## In$_{2}$PS [P2/m]
r2SCAN results
heat of formation: -0.46 eV atom⁻¹

## SiPN3 [Cc], compare: mixture
LDA results
LDA equilibrium volume: 11.08 A^3/atom
LDA formation energy: -0.995 eV atom⁻¹

## MnCo2Ge2 [P-3m1]
r2SCAN results
largest site-resolved magnetic moment: 3.35 μ_B
saturation magnetisation μ_0M_s: 0.00 T
unsigned degree of spin polarisation at E$_{F}$: 0.0 %
energy gain of the FM state over the most stable alternative spin configuration: -30.8 meV per magnetic atom

## GaRuO4 [I41md]
r2SCAN results
atomic volume: 10.3 A^3/atom

## K$_{2}$CuF$_{5}$ [P4/mmm]
r2SCAN results
theoretical density: 3.01 g cm⁻³
energy above the convex hull of competing phases: -22 meV/atom
cohesive energy of the solid: 3.69 eV atom⁻¹

## YPt3 [P63/mmc]
PBE results
heat of formation: -0.93 eV atom⁻¹
experiment: YPt3 (Pm-3m): formation enthalpy -348 kJ/mol (give or take 0.021, by direct synthesis calorimetry)

## K$_{3}$Na(NO$_{3}$)$_{4}$ [R3], pair: K Na
a learned potential results
energy above the parent crystal of the most favorable other chemical ordering, from a machine-learning interatomic potential in cells optimized by it and not by DFT (smallest cells, or any if clearly below the parent): -9 meV/atom

## Ca$_{2}$TiSnO$_{6}$ [R3]
r2SCAN results
heat of formation: -2.92 eV atom⁻¹